Within r²SCAN, MoB3 (R-3m) is found to have a lattice parameter a of 5.206 angstrom, a lattice parameter c of 9.350 angstrom, a calculated density of 5.829 g/cm³, an avg. NN distance r_NN of 1.871 angstrom, a min. B–1NN distance of 1.719 angstrom and a distance from boron to the furthest atom in its first coordination sphere of 1.743 angstrom.
In experiments on Sn2Sr3O7 (Cmcm), the volume is 14.12 Å³/atom (diffraction). Within MACE-MPA-0 (machine-learned potential), Sn2Sr3O7 (#65) (remark: doubtful: it relaxed to a cell whose proportions differ from the given one's by over 8%) is found to have a V/N of 16 Å³ per atom.
Within HSE, ZnCd6Te7 (#160) is found to have a theoretical minimum direct band gap of 1.522 eV.
PbNi5 (#155) was studied in PBEsol+SOC, where its magnetization M equals 0.1 μB per atom.
Within vdW-DF2, TiZrHfBa3O9 (#156) (-1% equibiaxial strain in (0001)) is found to have a strain energy E_s of 3.084 meV atom⁻¹ and an average in-plane stress (tensile positive) of -3.157 GPa.
ordered Mg0.75Hg0.25Se (#215) was studied in r²SCAN, where its calculated density equals 4.534 g/cm³, its avg. NN distance r_NN equals 2.585 angstrom, its lattice parameter a equals 5.999 angstrom and its average distance from the Se site to its 4 nearest neighbors equals 2.598 angstrom.
TiGeSi2O8 (#71) was studied in SevenNet-l3i5 (machine-learned potential), where its E_form equals -2.4 eV atom⁻¹.
InMn2AgTe4 (#121) (ε_biax = +1.5% in the (001) plane, all other strains zero) was studied in MACE-MPA-0+D3(BJ) (machine-learned potential), where its strain energy E_s equals 3.672 meV atom⁻¹ and its average in-plane stress (tensile positive) equals 1.179 GPa.
Within GGA-PBEsol, AlZnCa2 (#63) is found to have a Debye temperature (elastic) of 317.5 K.
Within HSE, CoLuC (#131) is found to have an average DOS within approximately ±0.4 eV of the Fermi level of 0.276 states/eV per atom, a spin polarization around the Fermi energy of -29.31 % and a largest atomic spin magnetic moment of 2.006 Bohr magnetons.
SrSn4S5 (Immm) was studied in GGA-PBEsol, where its largest normal-mode wavenumber at the simulation cell's Brillouin-zone center equals 246.3 cm⁻¹.
Zr4YO9 (#1) was studied in r²SCAN, where its distance from oxygen to the furthest atom in its first coordination sphere equals 2.726 angstrom.